Calculated properties

When TlGaTe2 (I4/mcm) is measured, the band gap is 0.84 eV (thermal gap from electrical transport).
Task: estimate the HSE06 hybrid DFT result for TlGaTe2 in I4/mcm.
Answer: calculated min. direct gap 0.90 eV and calculated SOC-corrected band gap 0.70 eV

Q: What does HSE06 hybrid DFT give for Mo2SiSe2S4 in Cmm2?
A: The calculated min. direct gap is 2.27 eV and the calculated SOC-corrected band gap is 2.10 eV.